1. Co-Ag-Al compound CoAgAl [I4mm], -1.6% uniaxial strain along [001]: PBE unit cell dimension a 2.940 angstrom, cell length c 9.675 angstrom, theoretical density 7.698 g cm⁻³, ⟨dNN⟩ 2.516 angstrom, shortest center-to-vertex distance in the Al coordination polyhedron 2.398 angstrom, longest Al–X distance (X = first-shell neighbor) 2.398 angstrom
2. C54 TiSi2 [Fddd], +2% uniaxial strain along [001]: PBE unit cell dimension a 4.784 angstrom, length of lattice vector b 8.260 angstrom, cell length c 8.728 angstrom, theoretical density 4.007 g cm⁻³, ⟨dNN⟩ 2.573 angstrom, shortest center-to-vertex distance in the Si coordination polyhedron 2.564 angstrom [experimental value: TiSi2 (Fddd): a = 4.8, b = 8.268, c = 8.552 Å (diffraction, on the paper's own axes); unstrained TiSi2 (orthorhombic, Fddd): density = 4.13 g/cm³ (X-ray density)]
3. Rb4Fe3O6 [C2/m]: PBE+U unit cell dimension a 9.785 angstrom, length of lattice vector b 6.513 angstrom, cell length c 8.312 angstrom, β angle of the conventional unit cell 91.10 degrees
4. trigonal Te [P3221], -3% uniaxial strain along [1-100]: PBE+D3(BJ) unit cell dimension a 4.224 angstrom, cell length c 6.021 angstrom, theoretical density 6.701 g cm⁻³, ⟨dNN⟩ 2.918 angstrom, shortest center-to-vertex distance in the Te coordination polyhedron 2.918 angstrom, longest Te–X distance (X = first-shell neighbor) 2.926 angstrom [experimental value: unstrained Te (hexagonal (A8), P3121): a = 4.457, c = 5.929 Å (293 K); unstrained Te (hexagonal (trigonal symmetry), P3121): density = 6.24 g/cm³ (298 K)]